{"formula": "AlPd4", "sg": "I4/m", "xc": "r2SCAN meta-GGA", "heat of formation [eV/atom]": -0.5}
{"formula": "α-sodium manganese dioxide", "xc": "r2SCAN meta-GGA", "heat of formation [eV/atom]": -2.1}
{"formula": "CrO7P2", "sg": "P21", "xc": "r2SCAN meta-GGA", "heat of formation [eV/atom]": -2.3}
{"formula": "HfPbS3", "sg": "Pnma", "xc": "r2SCAN meta-GGA", "heat of formation [eV/atom]": -1.4}
{"formula": "Ga2GeSe", "sg": "I-42d", "xc": "r2SCANh", "heat of formation [eV/atom]": -0.4}
{"formula": "O6Sr2TaV", "sg": "I4/m", "xc": "r2SCAN+U", "heat of formation [eV/atom]": -3.2}
{"formula": "Ca3CoIrO6", "sg": "R-3c", "xc": "r2SCAN meta-GGA", "heat of formation [eV/atom]": -2.2}
{"formula": "CdLa2Si2", "sg": "P4/mbm", "xc": "r2SCAN+rVV10", "heat of formation [eV/atom]": -0.7}
{"formula": "Te4Ti5", "sg": "I4/m", "xc": "r2SCAN+rVV10", "heat of formation [eV/atom]": -0.8}
{"formula": "As2Ba2O8Pd", "sg": "C2/m", "xc": "r2SCAN meta-GGA", "heat of formation [eV/atom]": -2.0}
{"formula": "K2Te2Zn", "sg": "Ibam", "xc": "HSE06 hybrid DFT", "heat of formation [eV/atom]": -1.0}
{"formula": "magnesium metastannate", "sg": "Pnma", "xc": "r2SCAN meta-GGA", "heat of formation [eV/atom]": -2.2}
{"formula": "Ba2MgGe2O7", "sg": "P-421m", "xc": "HSE06 hybrid DFT", "heat of formation [eV/atom]": -2.5}
{"formula": "FeGa5Mn4", "sg": "P4/mmm", "xc": "r2SCAN meta-GGA", "heat of formation [eV/atom]": -0.2}
{"formula": "L12 yttrium trialuminide", "sg": "Pm-3m", "xc": "r2SCAN meta-GGA", "heat of formation [eV/atom]": -0.4, "experimental value": "YAl3 (P63/mmc): formation enthalpy = -185.6 kJ/mol (Calvet calorimetry)"}
{"formula": "O6RbSe2Y", "sg": "Pnma", "xc": "r2SCAN meta-GGA", "heat of formation [eV/atom]": -1.9}